Sr2CuF6 (Cmce): calculated and measured properties

### Volume
| source | value | notes |
|---|---|---|
| r²SCAN | 14.9 Å³/atom | calculated |
| r2SCAN+U+rVV10 | 14.67 Å³/atom | calculated |
| PBEsol | 14.81 Å³/atom | calculated |
| PET-OMat-S (machine-learned potential) | 15.51 Å³/atom | calculated |
| r2SCAN+rVV10 | 14.68 Å³/atom | calculated |
| PBE | 15.55 Å³/atom | calculated |
| r2SCAN+U | 14.89 Å³/atom | calculated |
| SevenNet-0 (machine-learned potential) | 15.54 Å³/atom | calculated |
| expt. | 14.88 Å³/atom | diffraction |